Calculated properties

[PBEsol] trigonal ScYGaN₃ (No. 156): static dielectric constant = 51
[PBEsol] KScTe2 (R-3m) (remark: doubtful): static dielectric constant = 17
[PBEsol] tetragonal InBN₂ (No. 115), biaxially strained by -3% in the (001) plane, cell otherwise fixed (remark: doubtful): static dielectric constant = 16
[PBEsol] alpha-CsCl, under 6 GPa pressure: static dielectric constant = 6; vs observed: CsCl (Pm-3m) at ambient pressure: static permittivity = 7.2
[PBEsol] orthorhombic Mg₂H₃F (No. 74): static dielectric constant = 9
[LDA] rock salt MgSe (No. 225): static dielectric constant = 17
[PBEsol] orthorhombic InGaBN₃ (No. 44) (remark: doubtful): static dielectric constant = 22
[PBEsol] Cd2ZnSeTe2 (I-4m2) (remark: doubtful): static dielectric constant = 13
[PBEsol] wurtzite GaN (P63mc): static dielectric constant = 10; vs observed: static permittivity = 9 (300 K)
[PBEsol] tetragonal PbZn₂S₂Se (No. 119) (remark: doubtful): static dielectric constant = 12
[PBEsol] Li8Se3S (Pm-3m): static dielectric constant = 8
[PBEsol] orthorhombic Al₃P₂As (No. 44): static dielectric constant = 11
[PBEsol] trigonal Al₆PN₅ (No. 157): static dielectric constant = 11
[PBEsol] half-Heusler TiPdGe: static dielectric constant = 26
[PBEsol] rock salt SrS, biaxially strained by +4.5% in the (111) plane, cell otherwise fixed: static dielectric constant = 14; vs observed: unstrained SrS (Fm-3m): static permittivity = 9.4
[PBEsol] BeZnS2 (P-4m2): static dielectric constant = 8
[PBEsol] antifluorite Rb₂S (No. 225), under 4 GPa pressure: static dielectric constant = 5
[PBEsol] cubic TaNb₃Ru₄Sb₄ (No. 215) (remark: doubtful): static dielectric constant = 36
[PBEsol] Cs2RbI3 (P-3m1): static dielectric constant = 8